We ran PBE+D3(BJ) on rhombohedral MoS₄W (R3m, No. 160) ((0001)-plane biaxial strain: +2.4%) and found that its volume per atom is 17.9 Å³ per atom.
We ran DFT (PBE) on orthorhombic NiSiTi ((001)-plane biaxial strain: +2%) and found that its calculated E_gap is 0.00 eV.
When orthorhombic CGeSiSn (Pmn2₁, No. 31) (-2% [001] uniaxial strain) is calculated with hybrid DFT (HSE06), the calculated E_gap is 0.78 eV.
We ran r²SCAN+rVV10 on Cd2MgSeTe2 (P3m1) (remark: doubtful: it includes the strain energy of another functional's geometry) and found that its E_form is -0.75 eV atom⁻¹.
When cubic BiLi₃ (Fm3̄m, No. 225) is calculated with DFT (PBEsol), the length of lattice vector a is 6.672 Å, the mass density is 5.138 g/cc and the mean nearest-neighbor separation is 2.889 Å. In the lab, it shows a = 6.722 Å (Fe3Si type) and a density of 5.03 g/cm³ (X-ray density).
When trigonal Al₅In₃N₈ (P3m1, No. 156) is calculated with DFT (r2SCAN), the mass density is 5.001 g/cc, the mean nearest-neighbor separation is 1.937 Å, the length of lattice vector a is 3.258 Å, the c lattice constant is 21.36 Å and the average nearest-neighbor distance at the 4-coordinate Al site is 1.940 Å.
When an atomically thin sheet of AsGeSe (biaxial strain ε_∥ = +1%) is calculated with HSE06+D3(BJ), the calculated E_gap is 2.73 eV.
We ran DFT (PBEsol) on rhombohedral Ga₃O₆Sb (R3, No. 146) and found that its volume per atom is 10.8 Å³ per atom.
We ran PBE+rVV10L on orthorhombic HfMoN₃Ti (Imm2, No. 44) (with the lattice vectors of HfZrTiN₃) and found that its calculated E_gap is 0.00 eV.
When hexagonal Hf₆NiSb₂ (P6̄2m, No. 189) (biaxially strained by +1% in the (0001) plane, cell otherwise fixed) is calculated with DFT (PBEsol), the mean nearest-neighbor separation is 2.786 Å, the d_min(Ni–first shell) is 2.571 Å and the longest Ni bond length in the first coordination shell is 2.571 Å.
When GaN (biaxially strained by +3% in the (0001) plane, cell otherwise fixed) is calculated with DFT (LDA), the calculated E_gap is 1.52 eV. In the lab, unstrained GaN (wurtzite, P63mc) shows a band gap of 3.42 eV.
We ran DFT (r2SCAN) on hexagonal close-packed Al (remark: without LO-TO splitting) and found that its top zone-centre optical mode is 327 cm-1.
When rhombohedral AlGaInO₆Sc (R3, No. 146) is calculated with GW (G₀W₀@PBE), the calculated E_gap is 4.79 eV.
We ran TPSS on rhombohedral AlGaO₃ (R3m, No. 160) ((0001)-plane biaxial strain: +2%) and found that its calculated smallest direct gap is 2.438 eV. When AlGaO3 (alloy, R-3c) is measured, the band gap is 6.45 eV (film, XPS energy-loss onset).
We ran MACE-MPA-0 (machine-learned potential) on cubic AgLi (Pm3̄m, No. 221) (with the lattice vectors of LiIn) (remark: without LO-TO splitting) and found that its top zone-centre optical mode is 228 cm-1.
When monoclinic Be₃CdO₄ (Pm, No. 6) ((001)-plane biaxial strain: +1.5%) is calculated with DFT (PBEsol), the energy difference ΔE with respect to the unstrained lattice is 3.335 meV/atom and the half-trace of the in-plane stress tensor (compression negative) is 3.938 GPa.
When orthorhombic NbO₄Ta (Pmmm, No. 47) (at p = 9 GPa) is calculated with DFT (PBEsol), the volume per atom is 11.3 Å³ per atom.
We ran DFT (PBEsol) on rhombohedral BaC₂CdO₆ (R3̄m, No. 166) (with the lattice vectors of BaMgC₂O₆) and found that its incompressibility is 132 GPa.
When ScInO3 (R32) is calculated with DFT (PBEsol), the volume per atom is 12.2 Å³ per atom.
When monoclinic CaLa₂O₆Ti (P2₁/c, No. 14) (+1.5% [010] uniaxial strain) is calculated with DFT (LDA), the electron effective mass is 1.52 m₀.
When In3PSb2 (I4/mmm) (-0.8% uniaxial strain along [100]) is calculated with DFT (r2SCAN), the density of states N(E) averaged over approximately E_F ± 0.2 eV is 0.549 states/eV per atom, the energy difference ΔE with respect to the unstrained lattice is 0.352 meV/atom and the uniaxial stress (tension positive) is -0.500 GPa.
When CuAsO (Pnma) is calculated with DFT (r2SCAN), the density of states N(E) averaged over approximately E_F ± 0.4 eV is 0.095 states/eV per atom.
When monoclinic AsBi₃ (Cm, No. 8) is calculated with HSE03, the calculated E_gap is 0.00 eV.
When trigonal GeSi₃ (P3m1, No. 156) ((0001)-plane biaxial strain: +2.4%) is calculated with DFT (PBE) (remark: without LO-TO splitting), the top zone-centre optical mode is 463 cm-1. Experimentally, Si0.75Ge0.25 (diamond-type random alloy, Fd-3m) has a highest zone-centre phonon of 502 cm⁻¹ (film, 300 K, Raman scattering).
We ran rSCAN on orthorhombic Al₃As₂P (Imm2, No. 44) and found that its calculated smallest direct gap is 1.924 eV.
We ran DFT (PBE) on ZrMoO5 (Pm) (+1% biaxial strain in the (010) plane) and found that its directional harmonic mean hole mass ⟨1/m_h*⟩⁻¹ is 1.983 m₀, its energy difference ΔE with respect to the unstrained lattice is 2.061 meV/atom and its half-trace of the in-plane stress tensor (compression negative) is 2.620 GPa.
We ran LDA (VWN) on hexagonal MoTe₄W (P6̄m2, No. 187) and found that its calculated E_gap is 0.73 eV.
When Zn2SeTe (Pm) (-2.25% biaxial strain in the (001) plane) is calculated with SCAN, the calculated E_gap is 1.34 eV. Experiment gives unstrained ZnSe0.5Te0.5 (alloy, F-43m) a band gap of 2.3 eV.
We ran DFT (PBEsol) on tetragonal AlBa₂O₆Ta (P4/mmm, No. 123) and found that its elastic constant C33 is 245.8 GPa, its elastic constant C44 is 124.3 GPa, its Hill-averaged Poisson ratio is 0.228, its longitudinal sound velocity v_l (polycrystalline) is 6.548 km s⁻¹, its polycrystalline transverse sound velocity is 3.887 km s⁻¹ and its Debye temperature Θ_D from the average sound velocity is 549.4 K.
When tetragonal BaO₆SrZr₂ (P4/mmm, No. 123) ((001)-plane biaxial strain: -0.75%) is calculated with DFT (PBE), the volume per atom is 14.7 Å³ per atom.
When monoclinic Ge₂Pt₃Zn₃ (Pm, No. 6) is calculated with DFT (PBE), the calculated E_gap is 0.00 eV.
We ran DFT (PBE) on defect chalcopyrite In₂Te₄Zn ((001)-plane biaxial strain: -1.6%) and found that its ε_zz (z normal to the (001) plane) is 1.470 %.